Task: estimate the r2SCAN+rVV10 on rescaled rev-vdW-DF2 geometries result for O in place of one Si atom in the top plane of the Si-terminated tetragonal WSi2(112) surface (O relaxes off the site) (remark: the same calculation in rev-vdW-DF2 missed its lab check on pure metals).
Answer: E_sub (O from H2O(g) − H2(g), Si to Si(s)) -0.04 eV and seg. energy (ref. like site at depth 4.4 Å, negative favors this site) -3.60 eV

Task: estimate the LAK on r2SCAN geometries result for a Ga atom (bonded to 4 O; 3.38 Å from the defect) at interstitial H (charge -1; as a hydroxyl; nearest metals Ga at 2.3 Å, Zn at 2.5 Å, Ga at 2.8 Å, Zn at 2.8 Å and Ga at 2.9 Å) in amorphous multicomponent oxide with In, Ga and Zn cations in a mole ratio of 1:3:2 (remark: such values missed their lab check; a learned potential made the glass; metals trap two of the electrons, and in HSE06 such forms are almost never as stable as charge +1).
Answer: C_Q (e²qQ/h) of ⁷¹Ga 25.2 MHz

Task: estimate the ωB97X-D3(BJ) result for gaseous TiF4(NH3)⁻ (doublet, anion of: amminetetrafluorotitanium).
Answer: Ti Hirshfeld charge 0.36 e, lowest net atomic charge on F from Hirshfeld population analysis -0.39 e, Hirshfeld charge of the most positive fluorine atom -0.37 e, sum of Hirshfeld atomic charges over the NH3 ligand 0.15 e, Hirshfeld spin population on the Ti atom 0.90 and minimum Hirshfeld spin population on any F atom 0.01

Q: What does rev-vdW-DF2//r2SCAN+rVV10 give for the reaction RuCp2 → C10H9Ru* + H* (by C-H scission, with the H going to the surface's N; RuCp2 = bis(cyclopentadienyl)ruthenium) at a full inhibitor layer of 3-hexyne (bound by hexyne → C6H9* + ½ H2; 2.8 per nm²) on clean TiN(100) (1.78 nm² of surface per supercell) (remark: not checked against measurements; a spectator ligand has slipped on or left its metal)?
A: The energy of the adsorbed products relative to the separated reactants is 2.54 eV.

Task: estimate the ωB97M-V/C-PCM//B3LYP-D4 result for HF2⁻-mediated Ge–Si bond scission in the SiGe model cluster Ge(SiH3)(OH)2-SiH3 in water (no further explicit waters, etchant at 1 mol/L, associative path) (remark: this method missed its lab check; the change with temperature is unreliable; with so few waters the separated reactants lie too high, so the etchant seems too reactive; ωB97M-V's barriers for Ge and SiGe are far above those from measured etch rates).
Answer: log10(k_Eyring/s⁻¹) per bond at 80 °C with 1 mol/L etchant -4.7

Task: estimate the ωB97M-V//ωB97X-D3(BJ) result for the gas-phase ion-pair formation e⁻ + TiF4(py) → TiF3(py)⁺ + F⁻ + e⁻ (py: pyridine) (remark: not checked against measurements).
Answer: thermochemical reaction threshold ΔE(0 K) 8.61 eV

Task: estimate the r2SCAN ΔSCF on r2SCAN+rVV10 geometries result for a Zr atom (in C4H12N2Zr; bonded to 2 N, and to 3 O of the surface) of the adsorbed product of the step O-H* + O-Zr(NMe2)3* → (O)2Zr(NMe2)2* + HNMe2 (earlier: Zr(NMe2)4 binds at O-H and loses NMe2 as HNMe2) on hydroxylated α-Al2O3(0001) surface with 15.3 bridging OH groups per nm² (adsorbed at an areal density of 0.73/nm²) (remark: its lab check passed, but had no case like this; its calibration, in a metal, may not carry over; the product may have lower forms; less sure for a transition metal in a compound).
Answer: Zr 3d5/2 XPS binding energy referred to the vacuum level of the surface before adsorption and calibrated to a single measured peak 184.90 eV

Task: estimate the HISS result for low-density amorphous InGaZnO4 (5.24 g/cm³) with one O atom replaced by N (averaged across sites) (remark: a learned potential made the glass; not checked against measurements, and a related check on crystals missed; a single hole may be bound too weakly).
Answer: donor level (1+/0) below Ec 1.89 eV, acceptor level (0/1-) below Ec 1.04 eV, donor level (1+/0) above Ev 1.51 eV and acceptor level (0/1-) above Ev 2.36 eV

Q: What does PBE0-D3(BJ)//ωB97X-D3(BJ) give for the gas-phase dissociation SiMe4 → SiMe3 + CH3 (remark: not checked against measurements)?
A: The BDE at 0 K is 3.79 eV.

Task: estimate the rev-vdW-DF2 result for atomic Cu adsorbed on Al-terminated θ-CuAl2(001) precovered with 9.6 Cl per nm² (slab area 1.46 × 10⁻¹⁴ cm² per cell) (remark: the surface itself rearranges; the layer rearranges into a lower form than its reference; an adsorbed atom has sunk below the surface; an adsorbed state may be short-lived; may include a further rebuilding of the surface).
Answer: d_min(Cu–Al), adsorbate Cu to surface Al 2.44 Å and shortest bond from adsorbate Cu to surface Cu 2.53 Å

In experiments on In3Ni2 (P-3m1), a = 4.387, c = 5.295 Å (diffraction).
Task: estimate the RPBE result for In3Ni2 (space group P-3m1, trigonal).
Answer: lattice parameter a 4.493 Å and unit-cell parameter c 5.4004 Å

Q: What does transition-state theory on optB88-vdW//r2SCAN+rVV10 give for the reaction N-H* + Hf(NMe2)4 → N-Hf(NMe2)3* + HNMe2 (Hf(NMe2)4 = tetrakis(dimethylamido)hafnium) at a full inhibitor layer of acetic acid (bound by AcOH + NH2* → C2H3O2* + NH3; 4.3 per nm²), less one molecule per cell, on a-Si3N4 slab terminated by NH2 (4.3 nm⁻²) and NH (4.3 nm⁻²) (1.16 nm² surface unit cell, gas-phase pressure of 10 Pa) (remark: not checked against measurements; its edge-sharing tetrahedra may be unusually reactive; one patch of a glass that a learned potential made; the slab has a lower form; with estimated vibrations)?
A: The Arrhenius activation energy referenced to the adsorbed state at 250 °C is 1.19 eV, the log10 k_fwd (k_fwd in s⁻¹, adsorbed reactant) at 250 °C is 1.6, the log10(k_−1/s⁻¹) for the reverse step at 250 °C is 5.6 and the lg of the reactive collision probability at the surface at 250 °C is -8.2.

Q: What does r2SCAN+rVV10//rev-vdW-DF2 give for the reaction W(N(CH3)2)* + O* → W(CH3NCH2)* + OH* on W(110) (remark: the same calculation in rev-vdW-DF2 missed its lab check)?
A: The Ea relative to separately adsorbed reactants is 1.71 eV.

Task: estimate the r2SCAN+rVV10 result for partially F-substituted Si(100)-(2×1) with one OH and one H per dimer and all OH on the same side of the row, 3.4 OH nm⁻² exchanged for F (periodic surface cell, 1.18 nm² in area) (remark: from a provisional projection).
Answer: pre-modification mean ICOHP of the Si-Si back bonds that survive, at surface Si that becomes bonded to 1 added F -5.38 eV and ⟨ICOHP⟩ of intact Si–Si backbonds, after modification, surface Si with 1 added F -5.48 eV

Task: estimate the TASK result for a Ge vacancy near the interface of pseudomorphic Si0.5Ge0.5 on Si(001) (2.1 Å into the Si0.5Ge0.5 from interface 1, at a site bonded to 2 Ge + 2 Si) (remark: one site in one model; shallow levels aren't counted).
Answer: energetically favoured charge state with EF at the top of the Si0.5Ge0.5 valence band 0.00 e and q (EF at Si0.5Ge0.5 CBM) -2 e

Task: estimate the ωB97X-D3(BJ) result for the silyl-transfer reaction IrH(CO)4 + SiH4 → Ir(SiH3)(CO)4 + H2 in the gas phase.
Answer: activation entropy ΔS‡ at 298 K and 1 bar for the singlet pathway from isolated reactants -141.4 J/(mol K) and zero-point energy of the singlet transition state relative to the separated reactants -4.6 kJ/mol

Q: What does DFT-r2SCAN give for BiCaCu (space group P6_3/mmc, hexagonal) (at the r2SCAN equilibrium geometry) (remark: without dispersion, so weakly bound layers or chains may lie too far apart; its Fermi surface is small, so slight doping could change this greatly; it has a gap, or nearly one, in some functional, so may be no metal)?
A: The ballistic conductance per unit area across the (0001) plane is 0.00648 ×10¹⁵ S/m², the ballistic conductance per unit area across the (10-10) plane is 0.0148 ×10¹⁵ S/m², the ballistic conductance per unit area across the (11-20) plane is 0.0150 ×10¹⁵ S/m² and the ballistic conductance per unit area across the (10-11) plane is 0.0137 ×10¹⁵ S/m².

Q: What does HSE06 (partly with r2SCAN force constants) + T-matrix and Boltzmann transport give for the point defect Cu_In in ZB InP (q = -2, defect density 1×10²⁰ cm⁻³, RTA at 300 K, without phonon-carrier scattering) (remark: the same calculation in r2SCAN missed its lab check on dopants that give free carriers; the defect's scattering is probably a little low; the change in the bonds probably reaches beyond the atoms calculated)?
A: The phonon frequency at 50% cumulative lattice thermal conductivity is 1.4 THz and the mean free path below which phonons carry 50% of the heat is 580 nm.

Q: What does HSE06 on r2SCAN geometries give for a Ga atom (with a share of the trapped electrons; neighbours O at 1.88, 1.90 and 1.96 Å; nearest metal In at 2.73 Å; 1.24 Å from the defect) at an O vacancy (charge 0; the missing O was bonded to 1 In and 2 Ga; nearest metals Ga at 1.2 Å, In at 1.9 Å, Ga at 2.1 Å, Ga at 3.3 Å and Zn at 3.4 Å) in amorphous multicomponent oxide with In, Ga and Zn cations in a mole ratio of 2:1:2 (remark: such values missed their lab check; a learned potential made the glass; it may ionize in a larger cell)?
A: The C_Q (e²qQ/h) of ⁷¹Ga is -24.1 MHz and the quadrupolar asymmetry parameter ηQ is 0.70.

Task: estimate the dielectric-dependent range-separated hybrid r2SCAN result for Zn substitutional at the W site of freestanding single-layer 2H-WSe2 (remark: such values missed their lab check).
Answer: donor level (1+/0) above Ev 0.41 eV, donor level (1+/0) below Ec 2.16 eV, vacuum-aligned ε(+1/0) -5.35 eV, acceptor level (0/1-) above Ev 1.23 eV, acceptor level (0/1-) below Ec 1.35 eV and vacuum-aligned ε(0/-1) -4.54 eV

Q: What does DFT-HSE06 give for a nearest-neighbor B_Ga–N_i pair in wurtzite GaN (space group P6_3mc, hexagonal) (charge +2, spin 1/2, about Cs symmetry, nucleus: Ga with 4 N at 1.91 to 2.00 Å, 2.78 Å from the atom with the most spin, mean of 4 alike) (remark: the isotropic part lacks core polarization)?
A: The gallium-69 hyperfine parameter along the principal axis of weakest coupling is 80.1 MHz, the gallium-69 hyperfine parameter along the principal axis of second-strongest coupling is 81.2 MHz and the ⁶⁹Ga A-tensor eigenvalue of largest magnitude is 117 MHz.

Task: estimate the scalar-relativistic ωB97M-V result for a two-atom system of uncharged Ca and Cr in free space (energy: CM frame, scattering: classical, potential: repulsive part, state: lowest found) (remark: not checked against measurements).
Answer: momentum transfer cross-section σmt at a collision energy of 100 eV 3.15 Å², momentum transfer cross-section σmt at a collision energy of 300 eV 1.84 Å², momentum transfer cross-section σmt at a collision energy of 1000 eV 0.968 Å² and momentum transfer cross-section σmt at a collision energy of 3000 eV 0.457 Å²

Q: What does ωB97M-V//ωB97X-D3(BJ) give for gaseous MoFCl⁻ (anion of: chlorofluoromolybdenum)?
A: The spin multiplicity of the ground state is 6.

Q: What does detailed balance with unit sticking on rev-vdW-DF2 give for AlI3 surface species on an Al3Ti(110) slab with aluminum termination (remark: this method missed its lab check on binding energies; some starts fell apart, so it may be short-lived)?
A: The log10 of the thermal desorption rate constant k_des in s⁻¹ at 200 °C is -8.1, the log10 of the thermal desorption rate constant k_des in s⁻¹ at 300 °C is -3.8 and the log10 of the thermal desorption rate constant k_des in s⁻¹ at 400 °C is -0.8.